Task: estimate the HSE06 result for Fr2TeCl6 in Fm-3m (+0.8% biaxial strain in the (110) plane).
Answer: volume per atom 36.1 Å³ per atom

Q: What does rVV10 give for gray As in R-3m (at 0.5 GPa)?
A: The N(E) within ~0.2 eV of E_F is 0.110 states/eV per atom.

Task: estimate the r²SCAN result for SrCa2N2 in P-3m1.
Answer: computed direct band gap 2.212 eV

Q: What does HSE06 give for beta-Lu2Si2O7?
A: The shortest bond length from Lu to its first coordination sphere is 2.206 angstrom and the longest Lu–X distance (X = first-shell neighbor) is 2.279 angstrom.

Experiment gives unstrained FeGe2 (I4/mcm) a band gap of 0 eV (metallic, no gap).
Q: What does r²SCAN give for FeGe2 in I4/mcm (uniaxially strained by +3% along [100])?
A: The computed bandgap is 0.00 eV.

Task: estimate the PBEsol+D3(BJ) result for ordered Cs0.5Na0.5CdSb in P-3m1 (uniaxially strained by +3% along [1-100]).
Answer: N(E) within ~0.2 eV of E_F 0.088 states/eV per atom

Q: What does HSE06 give for ordered SrMn2Si1.5Ge0.5 in Amm2 (at 6 GPa)?
A: The N(E) within ~0.2 eV of E_F is 0.398 states/eV per atom, the spin polarisation near the Fermi level is 2.72 % and the largest on-site spin moment is 3.509 μ_B.

Q: What does LAK give for ordered AgSbSe0.5S2.5 in Cm?
A: The computed bandgap is 0.00 eV.